First-principles data

compound & symmetry & case & theory & remark & result & observed \\
\hline
ordered Mg$_{0.25}$Zn$_{0.25}$Hg$_{0.5}$Te & I$\bar{4}$2m & - & GGA-PBEsol & - & wavenumber of the lowest-lying optical phonon at the Brillouin zone centre (negative if imaginary) 27.65 cm-1 & - \\
NiPtSi2 & Pmn21 & - & optB86b-vdW & doubtful: it includes the strain energy of another functional's geometry & enthalpy of formation -0.6 eV atom⁻¹ & - \\
Ag3AsSe3 & R3c & +1.5% biaxial strain in the (0001) plane & PET-MAD-S 1.6 (machine-learned potential) & - & volume 24 Å^3/atom & unstrained Ag3AsSe3 (R3c): volume 23.06 Å³/atom (diffraction) \\
Ba3Ag3AuIn2 & Cm & - & r²SCAN & - & cell length a 12.21 Å; length of lattice vector b 4.985 Å; c lattice constant 9.587 Å; calculated density 7.082 g/cm^3; nearest-neighbor distance averaged over all atoms 3.041 Å; angle between the a and c axes of the conventional cell 110.9 degrees & - \\
TiLa$_{4}$PS$_{2}$ & P2/m & - & GGA-PBEsol & - & volume 26 Å^3/atom & - \\
Mo$_{3}$Nb$_{2}$ & C2/m & - & SCAN & - & volume 16 Å^3/atom & - \\
PbGe$_{4}$SiN$_{8}$ & I$\bar{4}$ & -0.8% uniaxial strain along [001] & r²SCAN & - & volume 12 Å^3/atom & - \\
SnPb$_{4}$Se$_{2}$Te$_{3}$ & R3m & - & HSE & - & enthalpy of formation -0.5 eV atom⁻¹ & - \\